DFT results

Task: estimate the RPBE result for rocksalt InAs (remark: without LO-TO splitting).
Answer: highest zone-center phonon frequency 100 cm-1
In the lab, InAs (F-43m) shows a highest zone-centre phonon of 214.8 cm⁻¹.

Q: What does EAM (force field) give for AgCo2Ni in P4mm (remark: without LO-TO splitting)?
A: The highest zone-center phonon frequency is 278 cm-1.

Q: What does SevenNet-l3i5 (machine-learned potential) give for KLiTa2O6 in No. 155 (remark: without LO-TO splitting)?
A: The highest zone-center phonon frequency is 900 cm-1.

Q: What does MACE-MPA-0 (machine-learned potential) give for ScAlBN3 in No. 156 (remark: without LO-TO splitting)?
A: The highest zone-center phonon frequency is 986 cm-1.

Task: estimate the PET-OMat-S (machine-learned potential) result for Nb3WO8 in No. 12 (remark: without LO-TO splitting).
Answer: highest zone-center phonon frequency 684 cm-1

Task: estimate the PBEsol result for FeSi-type RuSi in P213 (at 6 GPa) (remark: without LO-TO splitting).
Answer: highest zone-center phonon frequency 462 cm-1

Task: estimate the PET-OMAD-S (machine-learned potential) result for In2AlPSb2 in No. 44 (remark: without LO-TO splitting).
Answer: highest zone-center phonon frequency 342 cm-1

Q: What does PBEsol give for Sc3AlN4 in No. 12 ((001) in-plane biaxial strain of -1.6%) (remark: without LO-TO splitting)?
A: The highest zone-center phonon frequency is 684 cm-1.